First-principles data

When AuAg9In2 (Cmmm) is calculated with PET-MAD-S 1.6 (machine-learned potential), the bulk modulus K is 81 GPa. When InP is calculated with optB88-vdW, the bulk modulus K is 60 GPa. In the lab, InP (F-43m) shows a bulk modulus of 71 GPa (from measured elastic constants). When Pd3CuSn2 (Immm) is calculated with DFT (PBE), the bulk modulus K is 113 GPa. We ran PET-OMAD-S (machine-learned potential) on Hg2ZnS2Se (I-4m2) and found that its bulk modulus K is 60 GPa.